Calculated properties

CdCu$_2$SiS$_4$ in Pmn2$_1$ by r²SCAN (remark: without LO-TO splitting) → highest zone-center phonon frequency 518 cm⁻¹
Ga$_2$Ti$_6$C in P4/mmm by r²SCAN → formation energy -0.55 eV per atom
ordered BeZnSe$_{1.5}$Te$_{0.5}$ in R3m by r²SCAN (remark: without LO-TO splitting) → highest zone-center phonon frequency 545 cm⁻¹
hexagonal FeGe in P6/mmm by HISS → net magnetic moment 1.39 μB per atom [experimental value: FeGe (cubic B20, P213): saturation moment per atom 0.5 μB]
AgPt$_2$Ir in Pmmm, on the lattice of IrPt2Cu by r²SCAN → density of states within about 0.2 eV of the Fermi level 1.009 states/eV per atom, mean Fermi velocity 3.019 10⁵ m/s
Au$_3$Ta in P4/mmm by GGA-PBEsol → formation energy -0.10 eV per atom
Ga$_2$MgSe$_2$Te$_2$ in C2, +2% biaxial strain in the (100) plane, other dimensions held by DD-RSH-CAM → calculated smallest direct gap 2.506 eV
WCd$_2$MgN$_4$ in I$\bar{4}$2m by PET-MAD-S 1.6 (machine-learned potential) (remark: without LO-TO splitting) → highest zone-center phonon frequency 846 cm⁻¹
Mg2Cu3Zn3 in Amm2 by PET-MAD-S 1.6 (machine-learned potential) → bulk modulus 88 GPa
InCdTi$_{10}$ in C2/m by r2SCAN+rVV10 → calculated band gap 0.00 eV
Mg$_2$SiO$_4$ in P$\bar{3}$m1, +3.6% uniaxial strain along [11-20] by optB88-vdW → calculated smallest direct gap 4.758 eV [experimental value: unstrained Mg2SiO4 (Pnma): optical gap 8.4 eV (optical absorption and reflectivity)]
AlGaCaS$_4$ in Cmcm by DFT-LDA → mean electron effective mass 0.46 electron masses
Sc$_2$S in P$\bar{3}$m1, +1.2% uniaxial strain along [1-100] by r²SCAN → mean transverse strain -0.307 %
BaCaSnBi in Pmmm by MS-B86bl → formation energy -0.65 eV per atom
In$_3$Os in P4$_2$/mnm by HSE → calculated band gap 0.79 eV
SnIn$_2$Te$_4$S in P1 by GGA-PBEsol → volume 35.7 Å³ per atom
Na2SnGeCl6 in R3 by PBEsol0 → calculated smallest direct gap 5.367 eV
CsBrCl$_2$ in R$\bar{3}$m by HISS → bulk modulus 10 GPa
TiO$_2$ in I4/mmm by rigid-ion Morse (force field) (remark: without LO-TO splitting) → highest zone-center phonon frequency 956 cm⁻¹ [experimental value: TiO2 (rutile, P42/mnm): highest zone-centre phonon 826 cm⁻¹ (Raman-active B2g mode)]
ordered Cs$_{0.4}$Li$_{0.6}$At in C2/m by PET-MAD-S 1.6 (machine-learned potential) (remark: doubtful: it relaxed to a cell whose proportions differ from the given one's by over 8%; without LO-TO splitting) → highest zone-center phonon frequency 283 cm⁻¹
RbPtO6Cl in P312 by r2SCAN+D3(BJ)-ATM (remark: without LO-TO splitting) → highest zone-center phonon frequency 752 cm⁻¹
Zn$_3$CdMg$_2$Te$_6$ in P3m1, +0.8% biaxial strain in the (0001) plane by evGW0@r2SCAN → calculated smallest direct gap 2.445 eV
CrZr$_4$ in R$\bar{3}$m by MACE-MPA-0 (machine-learned potential) (remark: without LO-TO splitting) → highest zone-center phonon frequency 185 cm⁻¹
ZnCoFeV in F$\bar{4}$3m by r²SCAN → density of states within about 0.2 eV of the Fermi level 0.240 states/eV per atom, mean Fermi velocity 1.570 10⁵ m/s